Formula & Space group & Method & Computed min. direct gap [eV] & Median of the energy distribution of optical transitions [eV] & experimental value \\
\hline
AgCuS & Ima2 & HSE06+D3(BJ) & 1.236 & 4.688 & AgCuS (room-temperature orthorhombic (beta), Cmc21): band gap 0.9 eV (optical diffuse reflectance) \\